DFT results

formula & symmetry & case & theory & volume [Å³/atom] & measured \\
\hline
Zr2TiFe3 & R-3m & - & PET-OMat-S (machine-learned potential) & 15 & - \\
BeCN2 & I-4m2 & at 10 GPa & r²SCAN & 9 & - \\
Pb4MgS4Se & R-3m & - & GGA-PBEsol & 25 & - \\
trigonal CoPd$_{2}$In$_{2}$ & #156 & - & optPBE-vdW & 18 & - \\
orthorhombic Ti$_{3}$RuCN & #44 & - & r²SCAN & 13 & - \\
rhombohedral Cd$_{4}$HgS$_{5}$ & #160 & external pressure of 8 GPa & PET-OMat-S (machine-learned potential) & 23 & - \\
tetragonal CdIr$_{2}$Ge$_{2}$ & #139 & - & MACE-MPA-0 (machine-learned potential) & 18 & - \\
monoclinic Ag$_{2}$B$_{2}$SeTe$_{3}$ & #5 & - & r²SCAN & 23 & - \\
orthorhombic TiW$_{2}$C$_{2}$ & #71 & - & SevenNet-l3i5 (machine-learned potential) & 12 & - \\
orthorhombic La$_{2}$PtCuZn$_{4}$ & #38 & - & r²SCAN & 20 & - \\
trigonal MgCd$_{2}$O$_{3}$ & #164 & under biaxial strain of -1.5% in the (0001) plane & GGA-PBEsol & 12 & - \\
tetragonal LaCo$_{2}$In$_{2}$B & #123 & - & GGA-PBEsol & 17 & - \\
tetragonal hafnium germanate (HfGeO$_{4}$) & #113 & - & r²SCAN & 11 & HfGeO4 (I41/a): volume = 10.34 Å³/atom (diffraction) \\
triclinic Cd$_{3}$Hg$_{3}$S$_{2}$Se$_{4}$ & #1 & - & Stillinger-Weber (force field) & 27 & - \\
monoclinic Ag$_{2}$CdGeTe$_{2}$Se$_{2}$ & #5 & under biaxial strain of +1.5% in the (100) plane & r²SCAN & 29 & - \\
trigonal In$_{2}$AlNAs$_{2}$ & #156 & - & GGA-PBEsol & 22 & - \\
tetragonal Sr$_{2}$Se$_{3}$ & #109 & external pressure of 1 GPa & mBEEF & 29 & - \\
Y2N & R-3m & - & r2SCAN+SOC & 21 & - \\
B27 titanium monosilicide & - & - & DFT-LDA & 14 & - \\
orthorhombic TaNb$_{2}$Mo$_{3}$ & #65 & - & r²SCAN & 17 & - \\
tetragonal Hf$_{3}$Ag & #123 & - & GGA-PBEsol & 20 & - \\
hexagonal W$_{4}$AlC$_{2}$As & #187 & - & BEEF-vdW & 14 & - \\
KNO2 & Imm2 & - & DFT-LDA & 17 & KNO2 (Cm): volume = 18.41 Å³/atom (diffraction) \\
monoclinic Ga$_{2}$PSb & #12 & - & GGA-PBEsol & 20 & - \\
tetragonal ZrTi$_{2}$Al$_{2}$ & #127 & - & vdW-DF2 & 19 & - \\
monoclinic La$_{2}$Rh$_{2}$Ag & #10 & under biaxial strain of +2.4% in the (001) plane & HSE12s & 25 & - \\
rhombohedral Cu$_{2}$MoBr$_{6}$ & #148 & under biaxial strain of -1.2% in the (0001) plane & rVV10 & 26 & - \\
HfZr3Se6Te2 & P3m1 & +1.5% biaxial strain in the (0001) plane & r2SCAN+D3(BJ) & 27 & - \\
tetragonal InTiAl$_{2}$Sb$_{4}$ & #82 & - & vdW-DF2 & 35 & - \\
2H delafossite YCuO$_{2}$ & - & - & r²SCAN & 15 & - \\
monoclinic ZrTaSn$_{2}$S$_{4}$Se$_{4}$ & #12 & - & r2SCAN+rVV10 & 23 & - \\
hexagonal V$_{4}$C$_{2}$PS & #187 & - & r2SCAN+SOC & 11 & - \\